First-principles data

## Ga₃As₂Sb (P3̄m1)
HSE06 results
density of states within about 0.2 eV of the Fermi energy: 0.314 states/eV per atom

## Li₅SbO₄ (C2/m)
WC results
density of states within about 0.2 eV of the Fermi energy: 0.303 states/eV per atom

## CoAgCu₃ (R3m)
BEEF-vdW results
density of states within about 0.2 eV of the Fermi energy: 0.553 states/eV per atom
near-EF spin polarization: -45.88 %
largest on-site spin moment: 1.723 Bohr magnetons

## 2H-TaS2 (P63/mmc), +1% biaxial strain in the (0001) plane, other dimensions held
rVV10 results
density of states within about 0.2 eV of the Fermi energy: 0.860 states/eV per atom
energy difference ΔE with respect to the unstrained lattice: 3.267 meV/atom
average in-plane normal stress (+ tensile, − compressive): 2.445 GPa

## Au₂CuIn (P4/mmm), on the lattice of Ni2CuIn
SCAN results
density of states within about 0.2 eV of the Fermi energy: 0.234 states/eV per atom

## BaNiPdP₄ (I4̄m2), -1.5% uniaxial strain along [100], other dimensions held
PBEsol results
density of states within about 0.2 eV of the Fermi energy: 0.350 states/eV per atom
energy difference ΔE with respect to the unstrained lattice: 1.709 meV/atom
σ_uniaxial (tensile > 0): -1.974 GPa

## B2 iron monosilicide, -1% uniaxial strain along [001]
PBEsol results
density of states within about 0.2 eV of the Fermi energy: 0.351 states/eV per atom
energy difference ΔE with respect to the unstrained lattice: 1.375 meV/atom
σ_uniaxial (tensile > 0): -4.265 GPa

## TaW₆Al (P4/mmm)
OFR2 results
density of states within about 0.2 eV of the Fermi energy: 0.741 states/eV per atom

## PtAg₃ (P6₃/mmc), started as Cmcm
r2SCAN+SOC results
density of states within about 0.2 eV of the Fermi energy: 0.290 states/eV per atom
ΔE (vs. I4/mmm phase): 130.1 meV/atom

## Co₅PtCu (I4mm), on the lattice of Co5NiCu
r2SCAN results
density of states within about 0.2 eV of the Fermi energy: 0.743 states/eV per atom
near-EF spin polarization: -62.83 %
largest on-site spin moment: 1.965 Bohr magnetons

## tungsten (Fd3̄m), +2.25% biaxial strain in the (001) plane, other dimensions held
r2SCAN results
density of states within about 0.2 eV of the Fermi energy: 1.405 states/eV per atom
energy difference ΔE with respect to the unstrained lattice: 29.63 meV/atom
average in-plane normal stress (+ tensile, − compressive): 12.16 GPa

## Zr₂NbSi₂ (P4/mbm), -3.6% uniaxial strain along [110], other dimensions held
PBEsol results
density of states within about 0.2 eV of the Fermi energy: 0.404 states/eV per atom
energy difference ΔE with respect to the unstrained lattice: 25.09 meV/atom
σ_uniaxial (tensile > 0): -12.90 GPa

## Sc2Rh4ZnAl (R-3m), on the lattice of Sc2Rh4ZnSn
LDA results
density of states within about 0.2 eV of the Fermi energy: 0.343 states/eV per atom

## MnFeCo₃PtNi₂ (P2/m), +2.4% biaxial strain in the (001) plane
r2SCAN results
density of states within about 0.2 eV of the Fermi energy: 0.624 states/eV per atom
near-EF spin polarization: -53.48 %
largest on-site spin moment: 3.479 Bohr magnetons

## Ag₂Zn₃Tl₃ (R32)
LDA results
density of states within about 0.2 eV of the Fermi energy: 0.320 states/eV per atom

## SrCaCu2As2 (P-3m1)
WC results
density of states within about 0.2 eV of the Fermi energy: 0.116 states/eV per atom

## WPt₂SSe₅ (P3m1)
r2SCAN results
density of states within about 0.2 eV of the Fermi energy: 0.135 states/eV per atom

## B1 indium(III) nitride
WC results
density of states within about 0.2 eV of the Fermi energy: 0.027 states/eV per atom

## Fe5CoNi (R3m)
r2SCAN results
density of states within about 0.2 eV of the Fermi energy: 0.866 states/eV per atom
near-EF spin polarization: -69.49 %
largest on-site spin moment: 2.947 Bohr magnetons

## MgGa₃ (Pm3̄m)
GW (G₀W₀@PBE) results
density of states within about 0.2 eV of the Fermi energy: 0.344 states/eV per atom

## Ti2PtCuAl2 (P-6m2), -2.4% uniaxial strain along [1-100], other dimensions held
OFR2 results
density of states within about 0.2 eV of the Fermi energy: 0.859 states/eV per atom

## CrCo₂PdN (P4/mmm)
LAK results
density of states within about 0.2 eV of the Fermi energy: 0.568 states/eV per atom
near-EF spin polarization: 12.19 %
largest on-site spin moment: 3.172 Bohr magnetons

## WInOBr₄ (C2/m), -4.5% biaxial strain in the (100) plane
r2SCAN+rVV10 results
density of states within about 0.2 eV of the Fermi energy: 0.781 states/eV per atom

## Ta₂AgO₆ (P1̄), on the lattice of V2AgO6
PBEsol results
remark: doubtful: a missing or small moment may come from starting with too little spin, or none
density of states within about 0.2 eV of the Fermi energy: 0.468 states/eV per atom

## Sr2Hg2InGa5 (C2)
BLYP results
density of states within about 0.2 eV of the Fermi energy: 0.358 states/eV per atom

## MnP-type molybdenum monoarsenide, +2% biaxial strain in the (001) plane
r2SCAN+SOC results
density of states within about 0.2 eV of the Fermi energy: 0.562 states/eV per atom

## manganese(II) nitride (I4/mmm), -1% biaxial strain in the (001) plane
r2SCAN results
remark: not the ground state
density of states within about 0.2 eV of the Fermi energy: 0.602 states/eV per atom
near-EF spin polarization: 8.37 %
largest on-site spin moment: 3.124 Bohr magnetons
observed: unstrained Mn3N2 (I4/mmm): ordered moment 3.4 μB (for Mn, 11 K, neutron powder diffraction)

## Cr3C2 (P4/mbm), +1% biaxial strain in the (110) plane
OFR2 results
density of states within about 0.2 eV of the Fermi energy: 0.932 states/eV per atom
energy difference ΔE with respect to the unstrained lattice: 2.652 meV/atom
average in-plane normal stress (+ tensile, − compressive): 5.318 GPa

## AuAg₄ (Immm)
HSE12 results
density of states within about 0.2 eV of the Fermi energy: 0.202 states/eV per atom

## Cu₂CrI₆ (R3)
optPBE-vdW results
density of states within about 0.2 eV of the Fermi energy: 0.942 states/eV per atom
near-EF spin polarization: 28.78 %
largest on-site spin moment: 2.995 Bohr magnetons

## BiTiF6 (R-3), +1.5% uniaxial strain along [0001]
PBEsol results
density of states within about 0.2 eV of the Fermi energy: 0.854 states/eV per atom
near-EF spin polarization: 99.98 %
largest on-site spin moment: 0.858 Bohr magnetons
energy difference ΔE with respect to the unstrained lattice: 0.611 meV/atom
σ_uniaxial (tensile > 0): 0.315 GPa

## Li₂IrBr₂Cl₄ (P1̄), +2% biaxial strain in the (001) plane, other dimensions held
LDA results
density of states within about 0.2 eV of the Fermi energy: 0.765 states/eV per atom